Crystal, Symmetry, Case, Functional, Remark, Atomic volume [Å3/atom], expt.
tetragonal FeMnNi₄Pt₂, P4̄m2, 1 + 1 superlattice, SevenNet-0 (machine-learned potential), -, 12.5, -
rhombohedral GeNi₂Sr, R3̄m, -, PET-OMat-S (machine-learned potential), -, 19.4, -
monoclinic AgMgSr₂, P2₁/m, -, PET-MAD-S 1.6 (machine-learned potential), -, 35.2, -
tetragonal AlInTaZr, P4mm, -, SCAN, -, 18.9, -
tetragonal Al₂Cu₄MnZn, P4/mmm, -, PET-OMat-S (machine-learned potential), -, 13.0, -
HfTiV6, P21/m, 2 + 2 superlattice, hybrid DFT (HSE06), -, 14.8, -
monoclinic InSnTi₆, P2₁/m, 2 + 2 superlattice, DFT (PBEsol), -, 17.4, -
tetragonal Ta₂W, P4/mmm, -, DFT (PBEsol), -, 16.9, -
orthorhombic In₄STe, Amm2, -, PET-MAD-S 1.6 (machine-learned potential), -, 27.9, -
rhombohedral CsNiS₂, R3̄m, -, DFT (r2SCAN), -, 21.9, -
orthorhombic LaRhSr, Cmcm, -, SevenNet-l3i5 (machine-learned potential), -, 33.3, -
hexagonal LuY, P6̄m2, 3 + 3 superlattice, SevenNet-0 (machine-learned potential), doubtful: it relaxed to a cell whose proportions differ from the given one's by over 8%, 31.1, -
rhombohedral AgAuCdCuSc₄, R3m, 1 + 1 superlattice, DFT (PBEsol), -, 19.0, -
orthorhombic SbTi₃, Cmcm, -, PET-OMat-S (machine-learned potential), -, 17.8, SbTi3 (Pm-3n): volume 17.76 Å³/atom (diffraction)
rhombohedral Al₂BiGaO₆, R3, 2 + 2 superlattice, DFT (r2SCAN), -, 10.1, -
tetragonal CuMoTi₂, P4/mmm, -, DFT (PBEsol), -, 14.7, -
orthorhombic AlFePRu, Pmm2, 1 + 1 superlattice, SevenNet-l3i5 (machine-learned potential), -, 13.4, -
tetragonal FSSc, P4/nmm, -, DFT (PBEsol), -, 13.4, -
cubic AlBe₄Ir, F4̄3m, -, hybrid DFT (HSE06), -, 9.4, -
tetragonal AlCu₂GaN₂Sr₂, P4mm, 1 + 1 superlattice, HSE12s, -, 17.4, -
monoclinic F₂La₂SSe, P2₁/m, 2 + 2 superlattice, SevenNet-l3i5 (machine-learned potential), -, 20.0, -
antiperovskite CInSc₃, -, -, DFT (r2SCAN), -, 18.8, -
rhombohedral CaSb₂Ti, R3̄m, -, DFT (r2SCAN), -, 26.4, -
orthorhombic AuLiS, Cmcm, -, PET-OMAD-S (machine-learned potential), -, 21.9, "AuLiS (Fddd): volume 18.69 Å³/atom (153 K, diffraction)"